Computed values

monoclinic In₂Ga₃As₃Sb₂ (Cm), neutral antimony-on-indium antisite defect (next to 1 As and 3 Sb), 30-atom cell, from the pure elements by DFT (PBEsol) → formation energy E_f 1.27 eV
zinc-blende CuBr (110) surface, 4.0 Å film by DFT-LDA → surface energy γ 0.31 J/m²
In4P3As (I-42m), neutral As vacancy, 32-atom cell by DFT (PBEsol) → computed largest E_g near the Fermi energy 0.396 eV, computed highest occupied to lowest unoccupied eigenvalue gap 0.000 eV
Ti3VO8 (C222) by DFT-LDA → maximum local spin moment 0.745 Bohr magnetons
Rb2MoO4 (P-1) by HSE06@PBE → computed largest E_g near the Fermi energy 6.242 eV, computed highest occupied to lowest unoccupied eigenvalue gap 6.242 eV
Mg4ZnO5 (I4/mmm) by DFT (PBEsol) (remark: without LO-TO splitting) → highest Γ-point phonon frequency 629 cm⁻¹
orthorhombic ordered Zr₀.₅Ti₀.₅Si (010) surface (Pmn2₁), 20.3 Å film by DFT (PBEsol) (remark: doubtful: it includes the strain energy of another functional's geometry) → surface energy γ 2.74 J/m²
InGaBi2 (P-4m2) by DFT (PBEsol) → volume 27.4 Å³ per atom
orthorhombic LaSO (Cmce) by HSE06+D3(BJ) → computed band gap 2.55 eV; vs expt.: optical gap = 2.56 eV (the onset of absorption within the sulphur pairs, at an unstated temperature, by diffuse reflectance, on a powder)
cubic MgF₂ (001) surface (Pa-3), 7.4 Å film by DFT (r2SCAN) → E_vac − E_CBM 2.07 eV
TaNb2HfC3 (R3m), (11-20) surface, 6.3 Å film by DFT (PBE) → mean distance to the closest neighbouring atom 2.118 Å, z_max − z_min of the slab's atomic positions 5.078 Å, shortest interatomic distance 2.059 Å
InGaZnO4 (R3m), neutral Ga vacancy, 28-atom cell by DFT (PBEsol) → mean radial shift ⟨Δr⟩ of the defect's first neighbours (negative if inward) 0.166 Å, largest atomic shift in the host crystal 0.440 Å
tetragonal Fe₃RuZn₂Ge₂ (I4mm) by DFT-LDA (remark: doubtful: it includes the strain energy of another functional's geometry) → E_f 0.01 eV/atom
tetragonal Pb₄Hf₂TiSnO₁₂ (I4mm) by DFT (r2SCAN) → volume 13.7 Å³ per atom
black As by r²SCAN+rVV10 → mean density of states in a window of roughly ±0.2 eV centred on E_F 0.014 states/eV per atom
tetragonal ordered Sn₀.₅Ge₀.₅S₂ (I4₁/a), isolated sheet, 2 layers by DFT-LDA → E_vac − E_CBM 4.83 eV
tetragonal HfZrGe₂O₈ (I-4), gallium on the germanium site (site 2 of 2), 25% Ga by DFT (PBEsol) → total magnetic moment per cell 1 Bohr magnetons, maximum local spin moment 0.098 Bohr magnetons
trigonal CdHgZnS₃ (11-20) surface (P3m1), 6.0 Å film by HSE06@PBE → ionization energy 6.51 eV
rhombohedral PbSnSeTe (11-20) surface (R3m), 8.7 Å film by HSE06@PBE → E_vac − E_CBM 3.63 eV
triclinic Hf₃Ta₃BC₅ (P1), oxygen on the carbon site (site 1 of 5), 1 in 15 by DFT (PBEsol) → mean density of states in a window of roughly ±0.4 eV centred on E_F 0.262 states/eV per atom
cubic CuAg₃I₄ (P-43m) by GFN1-xTB (tight binding) → longitudinal sound speed in the polycrystalline material 3.312 km/s, polycrystalline transverse sound velocity 1.412 km/s, Debye temperature from elastic constants 146.3 K
monoclinic GeSi₂N₄ (P2₁/m) by DFT (PBEsol) → computed band gap 3.65 eV
tetragonal HfGeO₄ (100) surface (I-4m2), 5.7 Å film by DFT (PBEsol) → ionization energy 6.43 eV
rhombohedral ordered Li₂S₀.₅Se₀.₅ (11-20) surface (R-3m), 8.3 Å film by PBE+D4 → ionization energy 5.31 eV